Calculations on Cs2PbSnBi2 (space group Pnma) with DFT (r2SCAN) yield an average volume per atom of 50.3 Å^3/atom.
Calculations on ZrO2 (space group Pbca) with DFT (r2SCAN) yield an average volume per atom of 13.3 Å^3/atom. As measured, ZrO2 (P21/c) has a volume of 11.72 Å³/atom (diffraction).
With DFT (r2SCAN), we obtain for BaRu3As2 (space group P6/mmm) (no spin) an average volume per atom of 18.3 Å^3/atom.
Calculations on MgGa2SnO6 (space group R3) with hybrid DFT (HSE06) yield an average volume per atom of 10.3 Å^3/atom.
With DFT (r2SCAN), we obtain for δ-AuSn (space group P63/mmc) an average volume per atom of 23.0 Å^3/atom. In the lab, AuSn (P63/mmc) shows a volume of 22.35 Å³/atom (diffraction).
Calculations on AgNbO3 (space group Pmc2_1) with MS2 yield an average volume per atom of 12.2 Å^3/atom. In experiments on AgNbO3 (Pbcm), the volume is 12.15 Å³/atom (292 K, diffraction).
With hybrid DFT (HSE06), we obtain for Ti3O4(TeO3)2 (space group P-1) an average volume per atom of 12.1 Å^3/atom.
Calculations on BiN (space group R3m) with DFT (r2SCAN) yield an average volume per atom of 18.1 Å^3/atom.
Calculations on LiAu2Tl (space group Pmma) with DFT (r2SCAN) yield an average volume per atom of 21.9 Å^3/atom.
With r2SCAN+rVV10, we obtain for GaSbSe (space group Pnma) an average volume per atom of 26.6 Å^3/atom.
With DFT (r2SCAN), we obtain for Y3AlC3 (space group Pnma) an average volume per atom of 15.7 Å^3/atom.
With DFT (r2SCAN), we obtain for Zr3RhIr2In3 (space group P-62m) an average volume per atom of 18.8 Å^3/atom.
Calculations on MgAl4Te7 (space group P21) with HSEsol yield an average volume per atom of 30.5 Å^3/atom.
Calculations on Sc2Mo3Ni (space group R-3m) with DFT (r2SCAN) yield an average volume per atom of 17.0 Å^3/atom.
Calculations on Ta5AlGe2 (space group I4/mcm) with DFT (r2SCAN) yield an average volume per atom of 16.7 Å^3/atom.
Calculations on Hf4CN2 (space group C2/m) with DFT (r2SCAN) yield an average volume per atom of 13.6 Å^3/atom.
Calculations on Sr2CaLa2Ce3O12 (space group Amm2) with DFT (r2SCAN) yield an average volume per atom of 15.6 Å^3/atom.
Calculations on Tl3MnO4 (space group P6_3) with r2SCAN+U yield an average volume per atom of 20.9 Å^3/atom.
With r2SCAN+rVV10, we obtain for Ta3N4 (space group I4/mmm) an average volume per atom of 11.1 Å^3/atom.
With DFT (r2SCAN), we obtain for AgGaGeSiAs4 (space group I-4) an average volume per atom of 22.9 Å^3/atom.
With DFT (r2SCAN), we obtain for KCd4ScTe6 (space group P-3m1) an average volume per atom of 34.6 Å^3/atom.
With DFT-PBEsol, we obtain for hexagonal HfRuP an average volume per atom of 14.7 Å^3/atom.
With DFT (r2SCAN), we obtain for Ge3N4 (space group I-43d) an average volume per atom of 11.3 Å^3/atom.
Calculations on NaHoF4 (space group C2/c) with r2SCAN0 yield an average volume per atom of 12.9 Å^3/atom.
With DFT (r2SCAN), we obtain for BaGaN (space group P4/nmm) an average volume per atom of 22.1 Å^3/atom.
With r2SCAN+rVV10, we obtain for Bi4(O2)F10 (space group P-1) an average volume per atom of 13.3 Å^3/atom.
Calculations on half-Heusler HfOsTe with r2SCAN+rVV10 yield an average volume per atom of 20.6 Å^3/atom.
Calculations on Ti3Ru3SiP2 (space group P-62m) with r2SCAN+rVV10 yield an average volume per atom of 13.8 Å^3/atom.
Calculations on Gd2Y2O4TeF2 (space group I4/mmm) with DFT (r2SCAN) yield an average volume per atom of 16.2 Å^3/atom.
Calculations on Mn2Fe3Al3 (space group C2/m) with DFT (r2SCAN) yield an average volume per atom of 12.8 Å^3/atom.
With r2SCAN+rVV10, we obtain for NaCuAl2Te4 (space group C2/m) an average volume per atom of 30.0 Å^3/atom.
With r2SCAN+rVV10, we obtain for RbKPt (space group Pnma) an average volume per atom of 32.7 Å^3/atom.